Calculated properties

DFT-PBE run on Li2TaNbO6 (C2), +0.5% uniaxial strain along [010] finished: directional harmonic mean hole mass ⟨1/mh*⟩⁻¹ = 1.545 m_e, elastic strain energy = 0.076 meV/atom, uniaxial tensile stress (negative in compression) = 0.776 GPa
DFT (LDA) run on ordered W0.5Mo0.5Se2 (#59), uniaxial strain ε = -3% along [001] finished: calculated band gap = 0.79 eV; vs measured: W0.5Mo0.5Se2 (monolayer, P63/mmc): optical gap = 1.63 eV (monolayer, 12 K, photoluminescence)
DFT-PBEsol run on L12-ordered Au3Ag, biaxially strained by +0.5% in the (001) plane finished: crystal density = 17.17 g/cm^3, average nearest-neighbor distance = 2.874 Å, minimum first-shell coordination distance d_min of Au = 2.874 Å, d_max from Au to its first coordination shell = 2.892 Å, εzz (z normal to the (001) plane) = -0.740 %
DFT-PBE run on ordered Sn0.125Ge0.875 (#25) finished: atomic volume = 25.4 Å3/atom
DFT-PBE run on Na2CO3 (#12), biaxially strained by +1.2% in the (001) plane finished: calculated band gap = 3.83 eV
LAK run on SrPbSn2Se6 (P4/mmm), on the lattice of BaPbSn2Se6 finished: DOS within ~0.2 eV of EF = 0.372 states/eV per atom
DFT-PBE run on tetragonal CrB finished: ΔHf = -0.53 eV atom⁻¹; vs measured: CrB (Cmcm): formation enthalpy = -75.3 kJ/mol (298.15 K)
PET-OMat-S (machine-learned potential) run on CdMg4S4Te (R3m) finished: B0 = 48 GPa
PBE+D3(BJ) run on W2MoSnS8 (P-6m2) finished: atomic volume = 18.4 Å3/atom
PBE+D3(BJ) run on GaAl2P3 (Cmc21), Cmc21 order with 56% unlike pairs (remark: doubtful: it includes the strain energy of another functional's geometry) finished: ΔHf = -0.51 eV atom⁻¹
DFT-PBE run on Al2ScInN4 (#156), biaxially strained by +2% in the (10-10) plane finished: cell parameter along the c axis = 10.97 Å, crystal density = 4.225 g/cm^3, average nearest-neighbor distance = 1.987 Å, minimum first-shell coordination distance d_min of Sc = 2.061 Å, d_max from Sc to its first coordination shell = 2.176 Å, εzz (z normal to the (10-10) plane) = -1.542 %
PET-OMat-S (machine-learned potential) run on CoNiSi4 (R-3m), +3% uniaxial strain along [0001] finished: atomic volume = 13.1 Å3/atom
TPSS run on VTa3O10 (#6), using the Ta3NbO10 cell parameters (remark: doubtful) finished: electron effective mass m* = 0.94 m_e
DFT-r2SCAN run on Ge2Ga2S5 (#164) (remark: doubtful: it includes the strain energy of another functional's geometry) finished: ΔHf = -0.44 eV atom⁻¹
DFT-PBE run on cubic CaTiO3 (Pm-3m) finished: atomic volume = 11.7 Å3/atom; vs measured: CaTiO3 (Pnma): volume = 11.18 Å³/atom (298 K, diffraction)
r²SCAN+rVV10 run on MoNbS4 (#187) finished: lowest Γ-point phonon frequency excluding acoustic modes (imaginary reported as negative) = 27.13 cm⁻¹
HSEsol run on VNbS4 (P-6m2) finished: largest single-site spin moment (m_max) = 1.112 μB
DFT-r2SCAN run on LiAlO2 (R-3m) finished: electron effective mass m* = 0.49 m_e
PBE+SOC run on Al4P2AsSb (#111) finished: directional harmonic mean hole mass ⟨1/mh*⟩⁻¹ = 0.235 m_e
RPBE run on YF3 (#221), input symmetry: R32, No. 155 finished: atomic volume = 21.4 Å3/atom; vs measured: YF3 (Pnma): volume = 11.96 Å³/atom (diffraction)
LAK run on Tl2InI3 (Cmmm), at 3 GPa finished: electron effective mass m* = 0.25 m_e
DFT-PBEsol run on ordered Ga0.75Al0.25N (#8), uniaxial strain ε = +2.4% along [001] finished: calculated minimum direct band gap = 2.245 eV; vs measured: Ga0.75Al0.25N (alloy, P63mc): band gap = 3.95 eV (film, 106 nm, 300 K, spectroscopic ellipsometry)
DFT-PBE run on GaGe2SbS5, 2D form finished: ΔHf = -0.29 eV atom⁻¹
DFT (LDA) run on Ag2Al3 (P-3m1), -4.5% uniaxial strain along [0001], other dimensions held finished: DOS within ~0.2 eV of EF = 0.310 states/eV per atom
mBJ run on Bi2O2Se (#139) finished: calculated band gap = 1.21 eV
DFT-PBEsol run on LiAgCu (Imma) finished: ΔHf = 0.01 eV atom⁻¹
PBE0 run on HfZr2SiO8 (#65) finished: calculated minimum direct band gap = 4.846 eV
MEAM (force field) run on MnFe2 (P-3m1), -3% biaxial strain in the (0001) plane finished: atomic volume = 11.4 Å3/atom
DFT-PBEsol run on MoTe2, 2D form, uniaxial strain εyy = +4.5%, y in-plane and ⊥ shortest lattice vector finished: CBM depth below vacuum = 3.91 eV
DFT (LDA) run on Al6PAs3Sb2 (#25) finished: crystal density = 3.808 g/cm^3, average nearest-neighbor distance = 2.484 Å, cell parameter a = 4.089 Å, lattice constant b = 4.089 Å, cell parameter along the c axis = 17.24 Å, mean bond length between the Al site and its 4 nearest neighbours = 2.501 Å
DFT-PBE run on Al6PAs5 (Pm), -1.5% biaxial strain in the (001) plane finished: calculated minimum direct band gap = 1.381 eV
DFT-PBEsol run on VLaO3 (#221) (remark: doubtful) finished: spin polarisation in the vicinity of the Fermi level = 22.65 %, largest single-site spin moment (m_max) = 0.383 μB; vs measured: VLaO3 (distorted perovskite): ordered moment = 1.3 μB (for V, 4.2 K, neutron diffraction)